Computed values

- In2AlAs3 (#119): DFT (r2SCAN) ΔEf -0.5 eV atom⁻¹
- AgCu2SbS4 (#121): DFT (r2SCAN) ΔEf -0.3 eV atom⁻¹
- Cu2SiSeS2(100) slab (#44): DFT (r2SCAN) (remark: on (100), C next to Si, H to S and Si) DFT-r2SCAN reaction barrier for CH4 dissociation from the adsorbed molecular precursor 1.60 eV, dissociative adsorption barrier of gas-phase CH4 (r2SCAN) 1.528 eV, transition-state (TS) energy for CH4 splitting at the r2SCAN level 1.53 eV
- YTiNbO6 (#14): DFT (r2SCAN) density ρ 5.12 g/cm^3, energy above the convex hull of competing phases 7 meV/atom, cohesive energy 7.00 eV atom⁻¹
- TiCr2 (Fd-3m): DFT-PBEsol density ρ 6.48 g/cm^3, energy above the convex hull of competing phases -74 meV/atom, D(EF) 0.53 per eV per atom
- Zr3O3N2 (#63), start: HSE06: G0W0 from HSE06 minimum direct G0W0 band gap (HSE06 starting point) 4.92 eV, G0W0 offset of the lowest direct gap above the band gap (HSE06 starting point) 0.19 eV
- rock-salt YTe (Fm-3m): r2SCAN+rVV10 bulk modulus B 69 GPa [measured: bulk modulus = 67 GPa (powder, high-pressure energy-dispersive XRD)]
- TlDy6S4 (#12): DFT (r2SCAN) mean atomic volume 24 Å³/atom